{"formula": "CuHg2GaSe4", "sg": "I-42m", "xc": "r2SCAN+rVV10", "highest mode slope [cm-1/GPa]": 6.3, "highest mode Gruneisen parameter": 1.69, "least Gruneisen parameter of modes from 50 cm-1": -0.5, "bulk modulus [GPa]": 62}
{"formula": "TmPdSn", "sg": "P-62m", "xc": "DFT-r2SCAN", "highest mode slope [cm-1/GPa]": 3.6, "highest mode Gruneisen parameter": 2.04, "least Gruneisen parameter of modes from 50 cm-1": 1.5, "bulk modulus [GPa]": 107}
{"formula": "BaBOF3", "sg": "P21/c", "xc": "DFT-r2SCAN", "highest mode slope [cm-1/GPa]": 0.7, "highest mode Gruneisen parameter": 0.03, "least Gruneisen parameter of modes from 50 cm-1": -0.13, "bulk modulus [GPa]": 46}
{"formula": "farringtonite-type cobaltous phosphate", "sg": "P21/c", "experimental value": "bulk modulus = 75 GPa (farringtonite-type monoclinic, 300 K, high-pressure powder XRD)", "xc": "r2SCAN+U", "highest mode slope [cm-1/GPa]": 5.2, "highest mode Gruneisen parameter": 0.37, "least Gruneisen parameter of modes from 50 cm-1": -2.4, "bulk modulus [GPa]": 81}
{"formula": "Sr2NiIrO6", "sg": "P1", "xc": "r2SCAN+U", "highest mode slope [cm-1/GPa]": 5.5, "highest mode Gruneisen parameter": 1.10, "least Gruneisen parameter of modes from 50 cm-1": 0.47, "bulk modulus [GPa]": 151}
{"formula": "Fe4GaAl5", "sg": "Pmmm", "xc": "DFT-r2SCAN", "highest mode slope [cm-1/GPa]": 5.6, "highest mode Gruneisen parameter": 1.52, "least Gruneisen parameter of modes from 50 cm-1": 0.93, "bulk modulus [GPa]": 109}
{"formula": "ScRh3C", "sg": "Pm-3m", "xc": "DFT-r2SCAN", "highest mode slope [cm-1/GPa]": 6.8, "highest mode Gruneisen parameter": 4.01, "least Gruneisen parameter of modes from 50 cm-1": 1.2, "bulk modulus [GPa]": 231}
{"formula": "Nb4CrSi3", "sg": "I4/mcm", "xc": "DFT-r2SCAN", "highest mode slope [cm-1/GPa]": 4.3, "highest mode Gruneisen parameter": 1.70, "least Gruneisen parameter of modes from 50 cm-1": 0.7, "bulk modulus [GPa]": 187}
{"formula": "AlF3", "sg": "Pm-3m", "experimental value": "AlF3 (R-3c): bulk modulus = 53.06 GPa (powder, 295 K, diamond-anvil X-ray diffraction)", "xc": "DFT-r2SCAN", "highest mode slope [cm-1/GPa]": 11.5, "highest mode Gruneisen parameter": 2.35, "least Gruneisen parameter of modes from 50 cm-1": -0.1, "bulk modulus [GPa]": 136}
{"formula": "BaSrSiS4", "sg": "P21/m", "xc": "r2SCAN+rVV10", "highest mode slope [cm-1/GPa]": 4.6, "highest mode Gruneisen parameter": 0.31, "least Gruneisen parameter of modes from 50 cm-1": -0.2, "bulk modulus [GPa]": 37}
{"formula": "Sc5Si3", "sg": "P63/mcm", "xc": "DFT-r2SCAN", "highest mode slope [cm-1/GPa]": 6.5, "highest mode Gruneisen parameter": 1.71, "least Gruneisen parameter of modes from 50 cm-1": 0.81, "bulk modulus [GPa]": 91}
{"formula": "Co6AlGe", "sg": "P4/mmm", "xc": "DFT-r2SCAN", "highest mode slope [cm-1/GPa]": 3.1, "highest mode Gruneisen parameter": 1.66, "least Gruneisen parameter of modes from 50 cm-1": 1.0, "bulk modulus [GPa]": 191}
{"formula": "CuAu-type In0.5Ga0.5P", "xc": "DFT-r2SCAN", "highest mode slope [cm-1/GPa]": 5.5, "highest mode Gruneisen parameter": 1.22, "least Gruneisen parameter of modes from 50 cm-1": -1.0, "bulk modulus [GPa]": 77}
{"formula": "beta-NaFeO2-type magnesium silicon nitride", "experimental value": "bulk modulus = 184 GPa (powder)", "xc": "DFT-r2SCAN", "highest mode slope [cm-1/GPa]": 4.7, "highest mode Gruneisen parameter": 0.91, "least Gruneisen parameter of modes from 50 cm-1": 0.0, "bulk modulus [GPa]": 186}
{"formula": "CuAlSeS", "sg": "Cc", "xc": "DFT-r2SCAN", "highest mode slope [cm-1/GPa]": 8.1, "highest mode Gruneisen parameter": 1.50, "least Gruneisen parameter of modes from 50 cm-1": -0.5, "bulk modulus [GPa]": 80}
{"formula": "CaAu", "sg": "Cmcm", "xc": "DFT-r2SCAN", "highest mode slope [cm-1/GPa]": 5.5, "highest mode Gruneisen parameter": 1.50, "least Gruneisen parameter of modes from 50 cm-1": 1.0, "bulk modulus [GPa]": 52}